DFT results

InNiMg [Fddd]; DFT-r2SCAN; ρ_calc 6.39 g cm⁻³; energy relative to competing phases -22 meV per atom; cohesive energy of the solid 3.14 eV/atom; total DOS at the Fermi energy 0.25 per eV per atom
Au3Ba6Sb [P21/m]; DFT-r2SCAN; shear modulus μ 10 GPa; tensile modulus 25 GPa
Lu7Y8VO32(010) surface [Cm]; DFT-r2SCAN; specific surface energy 1.35 J/m2
AlB2-type ZrB2 [P6/mmm]; DFT-r2SCAN; average volume per atom 10.3 Å^3/atom [experimental value: volume = 10.18 Å³/atom (diffraction)]
Nb2P4O15 [P21]; an optimally tuned hybrid with spin-orbit coupling; calculated electronic band gap 6.75 eV
Pt2Ba3O7 [Cc]; DFT-HSE06; calculated Eg (direct) 0.58 eV
AlZr2Si2 [P4/mbm]; DFT-r2SCAN; ΔHf -0.69 eV/atom
SnPtSc2 [P21/m]; r2SCAN+rVV10; ρ_calc 8.15 g cm⁻³; energy relative to competing phases -18 meV per atom; cohesive energy of the solid 5.55 eV/atom; total DOS at the Fermi energy 0.19 per eV per atom
Sb3Te2S2 [C2/m]; a learned potential, on slabs that it relaxed and DFT didn't; Wulff-averaged surface energy from slabs optimized by a machine learning interatomic potential without DFT relaxation 0.263 J/m2; relative area of the predominant {hkl} family on the equilibrium crystal shape (ECS), from MLIP-optimized slabs without DFT reoptimization 17 %; Wulff shape flatness (MLIP-relaxed slabs, no DFT relaxation) 1.03; equilibrium morphology elongation (slabs optimised with an ML potential, not with DFT) 1.13; sphericity Ψ of the Wulff construction from slabs optimized with a machine-learned interatomic potential and not with DFT 0.95
Ga8Mg16Ag7LiTe32 [I-42m]; HSEsol; magnetic moment 0.00 Bohr magnetons per atom
clinopyroxene ZnCaGe2O6 [C2/c]; DFT-HSE06; calculated Eg (direct) 4.60 eV
CdSbBr [P21/m]; rev-vdW-DF2; ρ_calc 5.65 g cm⁻³; energy relative to competing phases 42 meV per atom